Computed values

Gd2Mn2C3 (space group C2/m); r²SCAN; bulk modulus K: 132 GPa
LaGaTeO6 (space group P312); r²SCAN (remark: without LO-TO splitting); top zone-centre optical mode: 719 cm⁻¹
tetragonal PdS (110) surface; r²SCAN; γ_surf: 0.99 J m⁻²
Y2SeS2 (space group Immm); vdW-DF-cx; atomic volume: 26.8 Å³ per atom
Tl5Pb4 (space group I4/mmm); r²SCAN; shear modulus: 7 GPa; Young's modulus: 19 GPa
CaOsO3 (space group Pnma); r²SCAN (remark: the magnetic order is undecided); maximum local moment m_max: 0.94 μB; net magnetization: 0.00 T; spin polarization ratio at the Fermi energy (absolute value): 0.00 %; energy advantage of parallel spin alignment over the best alternative arrangement: -3 meV per magnetic atom
ZrAl4C4 (space group P-3m1); Meep, on r²SCAN; WGP extinction ratio at 365 nm: 7.5 dB; wire-grid transmission for the passed polarisation at 365 nm: 83 %
Ba2CuO3 (space group Immm); r²SCAN+rVV10; lowest optical phonon frequency: 91 cm⁻¹
Y3VO6 (space group Ibca); r²SCAN; bulk modulus K: 154 GPa
TlLa4Te3 (space group Pm-3m); r²SCAN+rVV10; ΔEf: -1.55 eV atom⁻¹
Zr3Ni4Si4 (space group Immm); r²SCAN; density: 6.42 g/cm^3; ΔE vs. competing phases: 55 meV atom⁻¹; cohesive energy Ec: 5.79 eV atom⁻¹; DOS at EF: 0.58 per eV per atom
AlB (space group R-3m); r²SCAN; density: 2.98 g/cm^3; ΔE vs. competing phases: 55 meV atom⁻¹; cohesive energy Ec: 4.88 eV atom⁻¹; DOS at EF: 0.18 per eV per atom
C14 NbMn2; r²SCAN+DMFT at 600 K with a fixed double counting; relative change in resistivity for a tenfold reduction in the assumed scattering rate: 27 %; electronic thermal conductivity κe in the paramagnetic state at 600 K from DMFT: 15.6 W m-1 K-1
hercynite (FeAl2O4), (311)-oriented surface; r²SCAN (remark: may be polar); γ_surf: 1.61 J m⁻²
KPO2F2 (001) surface (space group Pnma); r²SCAN; ionization potential (IP): 7.40 eV
NaMnCl4 (space group P2/c), temperature: 300; Boltzmann equation in r²SCAN+rVV10 (remark: without scattering by spins); directionally averaged lattice thermal conductivity κL at 300 K from the r2SCAN phonon BTE: 0.84 W m-1 K-1; minimum principal component of κph(300 K) from the BTE at the r²SCAN level: 0.66 W m-1 K-1; ratio of the largest to the smallest principal lattice thermal conductivity at 300 K in r2SCAN with van der Waals interactions: 1.74
Ga4SnO7 (space group Pmn21); r²SCAN; density: 4.84 g/cm^3; ΔE vs. competing phases: 95 meV atom⁻¹; cohesive energy Ec: 4.75 eV atom⁻¹
Ce3Sn (space group Pm-3m); r²SCAN; bulk modulus K: 38 GPa
brookite TiO2 (space group Pbca); HSE06; calculated band gap Eg: 3.91 eV; vs measured: band gap 3.2 eV (brookite, approximate)
Sr2Rh12Bi7 (space group P-6); r²SCAN, from the optical spectrum; free-carrier plasma frequency ωp: 1.58 eV
M'-LuTaO4 (space group P2/c); r²SCAN; density: 9.77 g/cm^3; ΔE vs. competing phases: -64 meV atom⁻¹; cohesive energy Ec: 7.47 eV atom⁻¹; vs measured: LuTaO4 (phase not stated): density 9.75 g/cm³
Li8GeO6 (space group P63cm), start: r²SCAN; GW (G0W0@r²SCAN); calculated band gap Eg: 7.08 eV
PrBi2O4Br (space group P4/mmm); HSE06 (remark: 4f levels left out); calculated band gap Eg: 2.04 eV
Ag2AlBSe4 (space group I-4); Boltzmann equation in r²SCAN; proportion of κL due to wave-like phonon tunnelling at 300 K (Boltzmann equation, r2SCAN): 22.36 %; κL,max/κL,min (r2SCAN, 300 K): 1.34; r2SCAN phonon thermal conductivity κph in the direction of poorest heat conduction at 300 K: 0.59 W m-1 K-1; r2SCAN average phonon linewidth-to-frequency ratio at 300 K: 4.7 %; directionally averaged lattice thermal conductivity κL at 300 K from the r2SCAN phonon BTE: 0.72 W m-1 K-1
Ta5W3 (space group P4/mmm), wavelength: 1800, thickness: 10; r²SCAN+rVV10, from the optical spectrum; free-carrier plasma frequency ωp: 6.98 eV
Ba3Bi5 (space group Fdd2); r²SCAN+rVV10; ΔEf: -0.90 eV atom⁻¹
Zr6MnBi2 (11-21) surface (space group P-62m); r²SCAN+rVV10; γ_surf: 1.66 J m⁻²
Ba2Sn2Bi (space group P4/mbm); r²SCAN+rVV10; net spin moment: 0.00 μ_B/atom
FePS (space group P21/c); Boltzmann equation in r²SCAN; proportion of κL due to wave-like phonon tunnelling at 300 K (Boltzmann equation, r2SCAN): 0.25 %; κL,max/κL,min at 300 K (r2SCAN, BTE): 1.07; minimum principal component of κph(300 K) from the BTE at the r²SCAN level: 61.86 W m-1 K-1; average phonon broadening relative to mode frequency at 300 K from the BTE with the r2SCAN functional: 0.13 %; avg. lattice thermal conductivity (LTC) at 300 K with the r2SCAN meta-GGA: 64.1 W m-1 K-1
Ti3MnB4 (space group Pmmm), (013) surface; r²SCAN; work function Φ: 4.44 eV
wolframite NiWO4; HSE06; highest Γ-point phonon frequency without LO–TO splitting (HSE06): 915 cm⁻¹; HSE06 IIR of the most intense line: 1429 km/mol per formula unit; summed intensity of all IR-active modes per unit volume with the HSE06 hybrid functional: 97.12 km/mol per Å³; fraction of the total IR intensity in the strongest line (HSE06): 23 %; vs measured: highest zone-centre phonon 890 cm⁻¹ (wolframite, monoclinic P2/c, powder, Raman spectroscopy)
V3Re (331) surface (space group Fm-3m); r²SCAN; work function Φ: 4.28 eV